Simulation summary

When C₂SiTi₃ [P6₃/mmc] (under biaxial strain of +3% in the (0001) plane) is calculated with GGA-PBE, the volume per atom is 12.6 Å³ per atom. In the lab, unstrained C2SiTi3 (P63/mmc) shows a volume of 11.96 Å³/atom (diffraction).